{"compound": "S2 W1", "space_group": "#187", "method": "r²SCAN+rVV10", "volume per atom [Å^3/atom]": 19.8, "lab value": "S2 W1 (R3m): volume = 17.74 Å³/atom (diffraction)"}